Computed values

According to r2SCAN+rVV10, Ni3S3Tl (R-3) has a volume per atom of 18 Å³/atom. According to HSE, ordered CuIn0.5Al0.5S2 (I-4) has a volume per atom of 20 Å³/atom. At the r2SCAN+rVV10 level, Ag13Zn2 (P-1) shows a volume per atom of 17 Å³/atom. According to r2SCAN+rVV10, PdSe6V2 (C2/m) has a volume per atom of 20 Å³/atom. At the r²SCAN level, CdF7HfRb (Cmcm) shows a volume per atom of 16 Å³/atom. At the r2SCAN+rVV10 level, Ge4S6Si (Cc) shows a volume per atom of 24 Å³/atom. At the r2SCAN+rVV10 level, ordered In0.5Al0.5Te (I4/mcm) shows a volume per atom of 30 Å³/atom. At the r2SCAN+D4 level, HoSbTe3 (R3m) shows a volume per atom of 33 Å³/atom. At the r2SCAN+rVV10 level, LiSrB3S6 (Cc) shows a volume per atom of 20 Å³/atom. When it is measured, the volume is 20.75 Å³/atom (diffraction). According to r2SCAN+U, BiF48Ga7Ti8 (P-1) has a volume per atom of 13 Å³/atom. At the r2SCAN+rVV10 level, Y4AsTe3 (R-3m) shows a volume per atom of 28 Å³/atom. According to r2SCAN+rVV10, Bi8Br4MoS16Sb3 (P-1) has a volume per atom of 24 Å³/atom. At the r²SCAN level, NbSiTi2 (P42/n) shows a volume per atom of 16 Å³/atom. According to r²SCAN, Au2CaSi (P21/c) has a volume per atom of 20 Å³/atom. At the r²SCAN level, IrLi2O3 (P-1) shows a volume per atom of 9 Å³/atom. At the r²SCAN level, Al2Mo (I4/mmm) shows a volume per atom of 15 Å³/atom. At the r²SCAN level, Rh4Ti (I4/m) shows a volume per atom of 14 Å³/atom. At the r2SCAN+U level, Ir8La16Ni7O48Pb (P-1) shows a volume per atom of 13 Å³/atom. According to r2SCAN+rVV10, BaGe7N10 (Pc) has a volume per atom of 14 Å³/atom. At the r²SCAN level, Cr5Te4Se4 (C2/m) shows a volume per atom of 23 Å³/atom. According to r2SCAN+U, CoO6TeZn2 (C2/c) has a volume per atom of 11 Å³/atom. At the r²SCAN level, Au6CaGe2 (P4/mmm) shows a volume per atom of 19 Å³/atom. According to HSE, InLuO3 (Ibca) has a volume per atom of 14 Å³/atom. According to r²SCAN, Pd4W (R-3m) has a volume per atom of 15 Å³/atom. According to r²SCAN, NTi (spin-restricted) has a volume per atom of 9 Å³/atom. Experimentally, NTi (Fm-3m) has a volume of 9.49 Å³/atom (diffraction). At the r2SCAN+rVV10 level, In2S (R-3m) shows a volume per atom of 25 Å³/atom. According to HSE, Be2Sn2As3P (C2) has a volume per atom of 21 Å³/atom. According to r²SCAN, La3Pd8Bi4 (Fm-3m) has a volume per atom of 22 Å³/atom. At the HSE level, GaNaTe4Zn2 (I-42m) shows a volume per atom of 32 Å³/atom. At the r²SCAN level, Al3GdNi2 (P6/mmm) shows a volume per atom of 16 Å³/atom. According to r2SCAN+rVV10, N4Sc5Zr (C2/m) has a volume per atom of 14 Å³/atom. According to r2SCAN+rVV10, In3MgPd (C2/m) has a volume per atom of 22 Å³/atom.